First-principles data

monoclinic Ni2Cu4SnBi7 (space group Pm) | MACE-MPA-0 (machine-learned potential) | volume: 22.8 Å³/atom
triclinic C30H20 (space group P-1) | r²SCAN+D4 | volume: 9.7 Å³/atom
orthorhombic Ag3PS4 (space group Pmn2_1) | DFT-PBEsol | volume: 20.6 Å³/atom [experiment: volume 21.32 Å³/atom (diffraction)]
trigonal Zr2Ni4GaSb (space group P-3m1) | DFT-HSE06 | volume: 15.0 Å³/atom
monoclinic PdCo2Sn4 (space group C2/m), (100) plane strained biaxially by +1.6% | DFT-r2SCAN | volume: 18.9 Å³/atom
monoclinic CH7N7O4 (space group Pc) | r²SCAN+D3(BJ) | volume: 8.9 Å³/atom [experiment: volume 9.59 Å³/atom (293 K, diffraction)]
hexagonal Sr3Pd (space group P6_322) | DFT-r2SCAN | volume: 43.3 Å³/atom
orthorhombic Be2Ag4SiGeTe8 (space group Amm2) | DFT-PBEsol | volume: 27.7 Å³/atom